First-principles data

When SrPbNb2O6 (#123) (+2% uniaxial strain along [001]) is calculated with PBE, the mean lateral strain ε_lat is -0.482 %.

When strontiofluorite (SrF2) (at 6 GPa) is calculated with PBE+D4, the wavenumber of the lowest-lying optical phonon at the Brillouin zone centre (negative if imaginary) is 248.2 1/cm and the mean electronic dielectric constant ε∞ is 2.282. Experimentally, SrF2 (Fm-3m) has an electronic permittivity of 2.07 (on a single crystal).

When ordered Sc0.5In0.5N (#166) (+2% biaxial strain in the (0001) plane) is calculated with PBEsol, the wavenumber of the lowest-lying optical phonon at the Brillouin zone centre (negative if imaginary) is 99.15 1/cm.

We ran PBE on HfTa2Nb2C5 (#166) (-4.5% biaxial strain in the (0001) plane) and found that its density of states within about 0.2 eV of the Fermi energy is 0.309 states/eV per atom, its strain energy per atom is 93.72 meV per atom and its average in-plane stress (tensile positive) is -30.31 GPa.